formula	space group	system	functional	result	experimental value
AgPtCu2	P2/c, no. 13	superlattice period 2 + 2	DFT-r2SCAN	density of states N(E) averaged over approximately E_F ± 0.4 eV 0.355 states/eV per atom	-
NiGe2	Pnnm, no. 58	-	SevenNet-0 (machine-learned potential)	atomic volume 16 Å3/atom	-
ZrV2Mn	P4/mmm, no. 123	-	DFT-PBEsol	atomic volume 14 Å3/atom	-
Sr2Sb2O4BrCl	P-1, no. 2	superlattice period 2 + 2	DFT-PBEsol	hole conductivity effective mass (directional harmonic mean) 1.128 m₀	-
ScRuGa	Imma, no. 74	-	DFT-r2SCAN	density of states N(E) averaged over approximately E_F ± 0.4 eV 0.696 states/eV per atom	-
Li2SiTe3	Imm2, no. 44	-	DFT-r2SCAN	atomic volume 30 Å3/atom	-
full-Heusler MnFe2Si	-	-	DFT-PBEsol	a-axis length 5.522 Å; volumetric mass density 7.683 g/cm3; nearest-neighbor distance averaged over all atoms 2.391 Å; mean interatomic distance between silicon and its 8 nearest neighbouring atoms 2.391 Å	a = 5.59 Å (diffraction)
Ba2Ca4SeTe5	C2/m, no. 12	-	DFT-r2SCAN	ΔE_f -2.0 eV per atom	-
Ca4Pt4ZnCd	Pmmn, no. 59	superlattice period 2 + 2	PET-OMAD-S (machine-learned potential)	compression modulus 83 GPa	-
hexagonal close-packed Al	-	-	EAM (force field)	stiffness matrix element C44 16.09 GPa; Poisson's ratio ν_H in the Hill approximation 0.363; polycrystalline longitudinal sound velocity 6.575 km/s; transverse elastic wave velocity in the polycrystal 3.046 km/s; Θ_D (elastic) 397.4 K	Al (Fm-3m): Poisson's ratio 0.34; Al (fcc, Fm-3m): Debye temperature 428 K; Al (phase not stated): longitudinal speed of sound 6.42 km/s (bulk (plate) velocity), transverse speed of sound 3040 m/s (polycrystal, 293 K, isotropic, unbounded solid)
Cs2KCu3AsP	R3m	-	DFT (LDA)	calculated E_gap 1.2 eV	-
HfS2	P63/mmc, no. 194	-	DFT (LDA)	density of states N(E) averaged over approximately E_F ± 0.4 eV 0.271 states/eV per atom	-